[hybrid DFT (HSE06)] Hg2SiTe4 (I-42m), (101) slab, 5.6 Å film: computed smallest direct gap = 2.313 eV
[HSE06@PBE] hexagonal cadmium(II) selenide, (10-10) slab, 3.7 Å film: computed smallest direct gap = 2.525 eV [measured: CdSe (P63mc): band gap = 1.75 eV (n-type)]
[r²SCAN+SOC] BrCaHS (P63mc), (11-20) slab, 8.7 Å film: computed smallest direct gap = 4.706 eV
[hybrid DFT (HSE06)] AsGa2In2N3 (R3m), (11-20) slab, 7.1 Å film: computed smallest direct gap = 1.001 eV
[DFT (r2SCAN)] CaI4Li2 (C2/m), (110) slab, 13.0 Å film: computed smallest direct gap = 4.339 eV
[hybrid DFT (HSE06)] beta-potassium tetrahydroborate, (100) slab, 11.6 Å film: computed smallest direct gap = 6.456 eV
[hybrid DFT (HSE06)] BiCsMg (P4/nmm), (100) slab, 5.0 Å film: computed smallest direct gap = 1.342 eV
[HSEsol] cadmium(II) sulfide (R3m), (11-20) slab, 10.3 Å film: computed smallest direct gap = 2.521 eV [measured: bulk CdS (wurtzite, P63mc): band gap = 2.53 eV (300 K)]
[hybrid DFT (HSE06)] calcium silicon nitride (I-42d), (110) slab, 5.5 Å film: computed smallest direct gap = 3.557 eV [measured: bulk CaSiN2 (Pbca): optical gap = 4.5 eV (at an unstated temperature, by diffuse reflectance)]
[HISS+SOC] Cd2HgO3 (Imm2): computed smallest direct gap = 0.962 eV, hole mass (harmonic mean over directions) = 0.524 m_e
[TASK] MgHgSe2 (I-42d), (110) surface, 6.4 Å film: computed smallest direct gap = 2.588 eV
[DFT (r2SCAN)] InGaS2 (P21/m), (010) surface, 7.3 Å film: computed smallest direct gap = 2.190 eV